First-principles data

According to Boltzmann equation in PET-MAD, on a structure that the potential relaxed and DFT didn't, CsCuTeO3 [#12] (temperature: 300) has a mean lattice thermal conductivity κL at 300 K (BTE, machine learning potential) of 0.71 W m-1 K-1, a MLIP-BTE lattice thermal conductivity κL in the best-conducting direction at 300 K of 1.05 W m-1 K-1, a Boltzmann-transport lattice thermal conductivity κl along the poorest-conducting direction at 300 K from a machine-learned force field of 0.44 W m-1 K-1, a ratio of κL along the most conductive direction to that along the least conductive at 300 K (Boltzmann transport, ML interatomic potential) of 2.37, an isotropic average of κl at 300 K in the absence of isotopic disorder (MLFF-based Boltzmann transport calculation) of 0.71 W m-1 K-1 and a MLIP-BTE average phonon linewidth normalized by frequency at 300 K of 4.7 %. According to r2SCAN+rVV10, Ni2SbTe2 [P-3m1] has a mean atomic volume of 22 Å^3/atom. When Ni2SbTe2 (P63/mmc) is measured, the volume is 20.75 Å³/atom (diffraction). At the r2SCAN meta-GGA level, Cs2CaHfO4 [I-4] shows an ε(0) of 11. According to r2SCAN meta-GGA, FeZrSe [#216] has an ε(0) of 37.